First-principles data

AsO₆SbZn (space group P4₂nm) | r2SCAN | formation energy from the elements: -1.5 eV per atom
cesium copper niobium telluride (Cs₂CuNbTe₄) (space group Fddd) | r2SCAN | formation energy from the elements: -0.8 eV per atom
Co4Be17Al3 (space group R3m) | r2SCAN | formation energy from the elements: -0.2 eV per atom
cubic NTa | r2SCAN | formation energy from the elements: -1.0 eV per atom [experiment: NTa (phase not stated): formation enthalpy -243.3 kJ/mol (298 K)]
barium sulfide (BaS₈) (space group C2) | r2SCAN | formation energy from the elements: -0.5 eV per atom
GeIn₂Te₄ (space group R3̄m) | rVV10 | formation energy from the elements: -0.2 eV per atom
CHf₂N (space group I4₁/amd) | r2SCAN | formation energy from the elements: -1.6 eV per atom
Mg2NiZnGeSi (space group Pmm2) | r2SCAN | formation energy from the elements: -0.2 eV per atom
Pb3ZnO4 (space group P-43n) | r2SCAN | formation energy from the elements: -1.0 eV per atom
titanium tin oxide (TiSn₂O₄) (space group P4₂/mbc) | r²SCAN+rVV10 | formation energy from the elements: -2.3 eV per atom
BaHgSn intermetallic (space group P6₃/mmc) | r2SCAN | formation energy from the elements: -0.7 eV per atom
Co2Al2Si (space group P-3m1) | r2SCAN | formation energy from the elements: -0.5 eV per atom
Na₂O₁₂Sb₅ (space group R3) | r2SCAN | formation energy from the elements: -1.5 eV per atom
mercury tungsten oxide (Hg₂WO₄) (space group C2/c) | r²SCANh | formation energy from the elements: -1.5 eV per atom [experiment: Hg2WO4 (phase not stated): formation enthalpy -958 kJ/mol, or -1.42 eV/atom (298 K)]
Ni3Cu2P8 (space group P-1) | r2SCAN | formation energy from the elements: -0.2 eV per atom
tin oxide (SnO₂) (space group Pbcn) | r2SCAN | formation energy from the elements: -1.9 eV per atom [experiment: SnO2 (P42/mnm): formation enthalpy -577.6 kJ/mol (298 K)]
tantalum vanadium carbide (Ta₃V₃C) (space group P4/mmm) | r2SCAN | formation energy from the elements: -0.2 eV per atom
ordered Ba₀.₅Ca₀.₅Al₄ (space group P4/mmm) | r2SCAN | formation energy from the elements: -0.2 eV per atom
BaCaAu4 (space group P6/mmm) | r2SCAN | formation energy from the elements: -0.8 eV per atom
CsCl-type HgLi | r²SCAN+rVV10 | formation energy from the elements: -0.4 eV per atom [experiment: formation enthalpy -87 kJ/mol (291 K, thermochemical data quoted from Bichowsky and Rossini)]
CHf₃Sc₂Si₃ (space group P6₃/mcm) | r2SCAN | formation energy from the elements: -0.9 eV per atom
La₂Zn₆Sn₃ intermetallic (space group P6̄2m) | r2SCAN | formation energy from the elements: -0.4 eV per atom
Ti2ZnN (space group P63/mmc) | r2SCAN | formation energy from the elements: -1.1 eV per atom
hafnium tungsten oxide (HfW₂O₈) (space group C2/c) | r²SCAN+rVV10 | formation energy from the elements: -2.7 eV per atom